First-principles data

When HfZrGeTiO8 (I-4, #82) is calculated with MACE-MPA-0+D3(BJ) (machine-learned potential), the formation energy is -3.06 eV per atom.
We ran MS2 on the (100) surface of TaNO (C2/m) (6.2 Å film) and found that its VBM depth below vacuum is 7.48 eV.
We ran DFT (PBEsol) on a (110) thin film of MgAu (thickness: approx. 9 Å) and found that its computed VBM–CBM gap is 0.00 eV.
When E-phase TiNiSi is calculated with DFT (PBEsol), the unit-cell parameter a is 6.093 Å, the unit cell dimension b is 3.625 Å and the unit cell dimension c is 6.951 Å. As measured, TiNiSi (Pnma) has a = 6.139 Å (powder, Guinier X-ray diffraction, on the paper's own axes).
We ran hybrid DFT (HSE06) on Ga substituting for Pb in galena (PbS) (Fm-3m) (1 in 16) and found that its computed occupied-unoccupied gap is 0.000 eV.
When neutral Vac_O (site 1 of 3) in HfTi3O8 (C222, #21) (calculated in a cell of 36 atoms) is calculated with DFT (r2SCAN), the net spin magnetic moment per cell is 0.001 Bohr magnetons and the maximum spin magnetic moment on a single atom is 0.002 Bohr magnetons.
We ran DFT-LDA on the InAlN2(100) surface (Pna21, #33) (d_slab = 11.4 Å) and found that its electron affinity is 4.46 eV.
When a neutral W vacancy in 2H-WSe2 (P63/mmc) (24-atom cell) is calculated with rVV10 (remark: doubtful), the net spin magnetic moment per cell is 0.181 Bohr magnetons and the maximum spin magnetic moment on a single atom is 0.028 Bohr magnetons.
We ran DFT (PBEsol) on the WCoB(001) surface (Pnma, #62) (d_slab = 9.8 Å) and found that its E_surf is 4.35 J m-2.
We ran DFT (PBEsol) on MgHg3ZnTe5 (Imm2, #44) and found that its Voigt–Reuss–Hill shear modulus is 14.42 GPa, its Young's modulus E in the Hill approximation is 38.80 GPa, its ν_VRH is 0.345, its polycrystalline longitudinal elastic wave velocity v_l is 3.019 km/s, its transverse acoustic velocity v_T in polycrystalline form is 1.467 km/s and its elastic-constant Debye temperature T_D is 153.1 K.
When anti-ThCr2Si2-type Gd2BiO2 is calculated with DFT (PBEsol), the volume per atom is 20.2 Å3/atom.
When the (11-20) surface of CsCd4P3 (R-3m) (6.5 Å film) is calculated with DFT (r2SCAN), the electron affinity is 3.67 eV.
We ran DFT (PBEsol) on molybdenum(VI) oxide (MoO3) (R-3m, #166) and found that its volume per atom is 13.6 Å3/atom. In the lab, MoO3 (Pnma) shows a volume of 12.69 Å³/atom (diffraction).
We ran DFT (PBEsol) on Pd2TeSe3 (P21, #4) and found that its min. internuclear distance is 2.546 Å.
We ran DFT-LDA on the (111) surface of Fe (Fm-3m) (7.9 Å film) (remark: doubtful) and found that its density of states within about 0.2 eV of the Fermi energy is 2.264 states/eV per atom.
When Zn2SeTe (P-4m2, #115) is calculated with Stillinger-Weber (force field), the Voigt–Reuss–Hill shear modulus is 31.72 GPa, the Young's modulus E in the Hill approximation is 83.41 GPa, the elastic tensor component C11 is 126.3 GPa, the elastic tensor component C12 is 46.76 GPa, the elastic tensor component C13 is 57.44 GPa and the elastic tensor component C33 is 101.6 GPa.